Q: What does PBE+U give for monoclinic Cr₂Na₃O₆Sb (C2/m)?
A: The lattice constant a is 5.850 Å, the lattice constant b is 9.237 Å, the lattice constant c is 5.939 Å and the β of the conventional cell is 113.5 °.

Task: estimate the DFT-PBE result for Rb2Sn2Cl3I3 (Pmmm).
Answer: lattice constant a 5.523 Å, lattice constant b 6.041 Å, lattice constant c 12.66 Å, density 3.521 g/cm³, mean distance to the nearest neighbour 3.125 Å and shortest distance from Rb to its first shell of neighbours 3.954 Å

Task: estimate the DFT-PBE result for triclinic GeSb₄SnTe₈ (P1).
Answer: lattice constant a 6.255 Å, lattice constant b 7.502 Å, lattice constant c 11.77 Å, density 5.764 g/cm³ and mean distance to the nearest neighbour 2.867 Å

Task: estimate the PBE+D3(BJ) result for hexagonal AlO₂Se₂V (P6̄m2) (P = 2 GPa).
Answer: lattice constant a 2.754 Å, lattice constant c 12.90 Å, density 5.247 g/cm³, mean distance to the nearest neighbour 2.355 Å, shortest distance from Al to its first shell of neighbours 2.754 Å and longest distance from Al to its first shell of neighbours 3.026 Å

Task: estimate the DFT-PBEsol result for orthorhombic GeNiPtSi (Pmc2₁).
Answer: lattice constant a 3.516 Å, lattice constant b 5.894 Å, lattice constant c 5.414 Å, density 10.49 g/cm³, mean distance to the nearest neighbour 2.342 Å and shortest distance from Si to its first shell of neighbours 2.331 Å

Q: What does DFT-PBEsol give for orthorhombic O₂Te (P2₁2₁2₁)?
A: The lattice constant a is 4.259 Å, the lattice constant b is 4.931 Å, the lattice constant c is 8.533 Å, the density is 5.916 g/cm³ and the shortest distance from Te to another atom is 1.876 Å.
Experiment gives O2Te (P212121) a = 4.343 Å (single crystal, 296 K, single-crystal X-ray diffraction, on the paper's own axes). Experiment gives O2Te (P41212) a density of 6.02 g/cm³ (298 K).

Q: What does DFT-PBE give for tetragonal AgMg₂Pd (P4/mmm) (+2.4% isotropic strain within the (110) plane)?
A: The lattice constant a is 3.240 Å, the lattice constant c is 6.802 Å, the density is 6.118 g/cm³, the mean distance to the nearest neighbour is 2.777 Å, the shortest distance from Mg to its first shell of neighbours is 2.740 Å and the longest distance from Mg to its first shell of neighbours is 3.645 Å.

Q: What does DFT (r2SCAN) give for WMo (Ama2) (+0.8% biaxial strain in the (010) plane)?
A: The lattice constant a is 5.101 Å, the lattice constant b is 7.077 Å, the lattice constant c is 7.186 Å, the density is 14.33 g/cm³, the mean distance to the nearest neighbour is 2.597 Å and the shortest distance from W to its first shell of neighbours is 2.519 Å.

Q: What does DFT (r2SCAN) give for kyanite (Al₂O₅Si) (uniaxial [001] strain of +3%)?
A: The lattice constant a is 5.529 Å, the lattice constant b is 7.100 Å, the lattice constant c is 8.085 Å, the density is 3.612 g/cm³, the mean distance to the nearest neighbour is 1.725 Å and the shortest distance from Si to its first shell of neighbours is 1.626 Å.
When Al2O5Si (P-1) is measured, a = 7.126, b = 7.852, c = 5.572 Å (single crystal, single-crystal X-ray diffraction, on the paper's own axes). When unstrained Al2O5Si (kyanite, P-1) is measured, the density is 3.6 g/cm³ (from specific gravity).

Q: What does rev-vdW-DF2 give for monoclinic AsNiSe₃ (C2/m) (-3.6% isotropic strain within the (001) plane)?
A: The lattice constant a is 6.330 Å, the lattice constant b is 10.67 Å, the lattice constant c is 6.451 Å, the density is 5.969 g/cm³, the mean distance to the nearest neighbour is 2.427 Å and the shortest distance from As to its first shell of neighbours is 2.522 Å.

Q: What does DFT-PBEsol give for orthorhombic Hf₃Zr (Pmm2) (+2.4% isotropic strain within the (010) plane)?
A: The lattice constant a is 3.245 Å, the lattice constant b is 4.938 Å, the lattice constant c is 5.614 Å, the density is 11.57 g/cm³, the mean distance to the nearest neighbour is 3.096 Å and the shortest distance from Hf to its first shell of neighbours is 3.094 Å.

Task: estimate the DFT-PBE result for NaLi2CuTiSe4 (P-42m) (-3% biaxial strain in the (001) plane).
Answer: lattice constant a 6.102 Å, lattice constant c 5.859 Å, density 3.533 g/cm³, mean distance to the nearest neighbour 2.489 Å, shortest distance from Li to its first shell of neighbours 2.578 Å and longest distance from Li to its first shell of neighbours 2.578 Å

Task: estimate the DFT (r2SCAN) result for hexagonal Ca₂H₃O₆P (P6̄2m) (uniaxial [0001] strain of +2.4%).
Answer: lattice constant a 6.470 Å, lattice constant c 3.498 Å, density 2.752 g/cm³, mean distance to the nearest neighbour 1.399 Å, shortest distance from P to its first shell of neighbours 1.475 Å and longest distance from P to its first shell of neighbours 1.475 Å

Task: estimate the DFT (r2SCAN) result for SrLaCuO4 (Cmmm) (-1.6% biaxial strain in the (001) plane).
Answer: lattice constant a 5.332 Å, lattice constant b 12.40 Å, lattice constant c 5.487 Å, density 6.484 g/cm³, mean distance to the nearest neighbour 2.093 Å and shortest distance from La to its first shell of neighbours 2.323 Å

Q: What does rev-vdW-DF2 give for trigonal Ge₂InScTe₅ (P3m1) (P = 1 GPa)?
A: The lattice constant a is 4.103 Å, the lattice constant c is 17.51 Å, the density is 6.134 g/cm³, the mean distance to the nearest neighbour is 2.861 Å, the shortest distance from Ge to its first shell of neighbours is 2.799 Å and the longest distance from Ge to its first shell of neighbours is 2.804 Å.

Task: estimate the DFT-PBE result for hexagonal PPbSr (P6̄m2) (P = 2 GPa).
Answer: lattice constant a 4.831 Å, lattice constant c 4.227 Å, density 6.333 g/cm³, mean distance to the nearest neighbour 3.026 Å, shortest distance from P to its first shell of neighbours 2.789 Å and longest distance from P to its first shell of neighbours 2.789 Å

Q: What does DFT-PBE give for Pd2InSb (Pmma) (-1% biaxial strain in the (010) plane)?
A: The lattice constant a is 5.570 Å, the lattice constant b is 4.220 Å, the lattice constant c is 7.037 Å, the density is 9.024 g/cm³, the mean distance to the nearest neighbour is 2.751 Å and the shortest distance from Sb to its first shell of neighbours is 2.734 Å.

Task: estimate the PBE+U result for Zn2CrFeO5 (P63/mmc).
Answer: lattice constant a 3.265 Å and lattice constant c 22.65 Å

Task: estimate the DFT (r2SCAN) result for tetragonal HfO₈TiZr₂ (I4̄2m) (+0.75% isotropic strain within the (001) plane).
Answer: lattice constant a 5.071 Å, lattice constant c 10.38 Å, density 6.675 g/cm³, mean distance to the nearest neighbour 1.987 Å, shortest distance from Zr to its first shell of neighbours 2.062 Å and longest distance from Zr to its first shell of neighbours 2.062 Å

Task: estimate the DFT-PBE result for a two-dimensional structure of MoReS₄ (uniaxial ΔL/L0 = -0.5% along the in-plane direction orthogonal to a shortest lattice vector).
Answer: lattice constant a 3.145 Å, lattice constant b 5.535 Å, mean distance to the nearest neighbour 2.396 Å, height between the outermost atoms 3.274 Å, shortest distance from S to its first shell of neighbours 2.380 Å and longest distance from S to its first shell of neighbours 2.460 Å

Q: What does DFT-PBE give for monoclinic CrLi₂O₄V (C2/m) (uniaxial [001] strain of +3%)?
A: The lattice constant a is 9.867 Å, the lattice constant b is 2.890 Å, the lattice constant c is 5.119 Å, the density is 4.167 g/cm³, the mean distance to the nearest neighbour is 2.040 Å and the shortest distance from O to its first shell of neighbours is 2.006 Å.

Q: What does DFT-PBE give for HfZr4N5 (I4/m)?
A: The lattice constant a is 7.248 Å, the lattice constant c is 4.586 Å, the density is 8.456 g/cm³, the mean distance to the nearest neighbour is 2.270 Å, the shortest distance from N to its first shell of neighbours is 2.251 Å and the longest distance from N to its first shell of neighbours is 2.322 Å.

Q: What does rev-vdW-DF2 give for SnGeSe2 (Pmc21) (-0.75% biaxial strain in the (001) plane)?
A: The lattice constant a is 4.000 Å, the lattice constant b is 4.414 Å, the lattice constant c is 11.33 Å, the density is 5.798 g/cm³, the mean distance to the nearest neighbour is 2.634 Å and the shortest distance from Se to its first shell of neighbours is 2.553 Å.

Task: estimate the DFT (r2SCAN) result for hexagonal MgO₃Zn₂ (P6₃mc) (P = 6 GPa).
Answer: lattice constant a 3.219 Å, lattice constant c 15.24 Å, density 4.931 g/cm³, mean distance to the nearest neighbour 1.946 Å, shortest distance from Zn to its first shell of neighbours 1.950 Å and longest distance from Zn to its first shell of neighbours 1.965 Å

Task: estimate the DFT-PBE result for CoNi4Si10 (R-3m).
Answer: lattice constant a 3.831 Å, lattice constant c 46.91 Å, density 4.800 g/cm³, mean distance to the nearest neighbour 2.328 Å, shortest distance from Ni to its first shell of neighbours 2.334 Å and longest distance from Ni to its first shell of neighbours 2.393 Å

Q: What does DFT (r2SCAN) give for tetragonal Li₂MgO₄Zr (I4̄m2) (uniaxial [001] strain of +1.6%)?
A: The lattice constant a is 4.198 Å, the lattice constant c is 9.098 Å, the density is 4.007 g/cm³, the mean distance to the nearest neighbour is 2.095 Å, the shortest distance from Li to its first shell of neighbours is 2.103 Å and the longest distance from Li to its first shell of neighbours is 2.413 Å.

Task: estimate the DFT-PBE result for hcp Tl (-1% isotropic strain within the (0001) plane).
Answer: lattice constant a 3.581 Å and longest distance from Tl to its first shell of neighbours 3.581 Å
As measured, unstrained Tl (hcp, P63/mmc) has a = 3.457, c = 5.525 Å (291 K, 99.995% pure).

Q: What does DFT (LDA) give for Sn3SiS8 (R-3m)?
A: The lattice constant a is 7.261 Å, the lattice constant c is 16.75 Å, the density is 4.172 g/cm³ and the mean distance to the nearest neighbour is 2.421 Å.

Q: What does DFT-PBEsol give for Mn3ZnF8 (P-42m) (-2.4% uniaxial strain along [001])?
A: The lattice constant a is 5.207 Å, the lattice constant c is 5.047 Å, the density is 4.638 g/cm³, the mean distance to the nearest neighbour is 2.042 Å, the shortest distance from Mn to its first shell of neighbours is 2.096 Å and the longest distance from Mn to its first shell of neighbours is 2.400 Å.

Task: estimate the DFT-PBEsol result for HfSi5C5Sn (P3m1) (at 10 GPa).
Answer: lattice constant a 3.093 Å, lattice constant c 17.70 Å, density 5.636 g/cm³, mean distance to the nearest neighbour 1.936 Å, shortest distance from Si to its first shell of neighbours 1.816 Å and longest distance from Si to its first shell of neighbours 1.898 Å

Q: What does DFT (r2SCAN) give for monoclinic Al₃Cu₄Ru₃ (Pm)?
A: The lattice constant a is 4.898 Å, the lattice constant b is 4.152 Å, the lattice constant c is 6.518 Å, the density is 8.250 g/cm³, the mean distance to the nearest neighbour is 2.493 Å and the β of the conventional cell is 104.2 °.

Task: estimate the DFT (r2SCAN) result for monoclinic C₅Ge₃Si₈ (Pm) (P = 10 GPa).
Answer: lattice constant a 6.407 Å, lattice constant b 2.900 Å, lattice constant c 11.02 Å, density 4.143 g/cm³ and mean distance to the nearest neighbour 1.877 Å